DFT-r2SCAN run on C14H8S2 in P21/c (remark: doubtful) finished: orientationally averaged effective hole mass (harmonic average) = 5.620 m₀
DFT-HSE06 run on RbPbI3 in R-3c finished: calculated minimum vertical band gap = 2.405 eV, orientationally averaged effective hole mass (harmonic average) = 0.246 m₀
DFT (LDA) run on TaGe2 in P6222 finished: formation enthalpy = -0.33 eV atom⁻¹
GAM run on Hf2CoCu3Al2 in P3m1, +1.6% uniaxial strain along [11-20] finished: density of states N(E) averaged over approximately E_F ± 0.2 eV = 0.587 states/eV per atom, strain energy per atom = 2.177 meV atom⁻¹, uniaxial stress σ (positive in tension) = 3.045 GPa
MACE-MPA-0 (machine-learned potential) run on Nb2ReTe6 in C2/m (remark: doubtful: it includes the strain energy of another functional's geometry) finished: formation enthalpy = -0.32 eV atom⁻¹
PBEsol+DMFT run on Al2Be8CoIr in P-4m2, -1% uniaxial strain along [100] finished: calculated bandgap = 0.38 eV
DFT-PBEsol run on Al2CTi6 in Fm-3m finished: calculated bandgap = 0.00 eV
WC run on MgCdC2N4 in R-3m finished: average electron effective mass = 0.87 m₀
WC run on CePt2Zn3 in P6/mmm finished: magnetic moment per atom = 0.10 μB/atom
PET-OMAD-S (machine-learned potential) run on BiF3 in P63/mmc, at 2.5 GPa finished: cell volume per atom = 12.6 Å3/atom; vs observed: BiF3 (Fm-3m) at ambient pressure: volume = 12.09 Å³/atom (295 K, diffraction)
WC run on Mn5Ni in Amm2 (remark: doubtful: it includes the strain energy of another functional's geometry) finished: formation enthalpy = -0.02 eV atom⁻¹
DFT-PBEsol run on Ag3SSe3Ta in R3m finished: cell volume per atom = 27.9 Å3/atom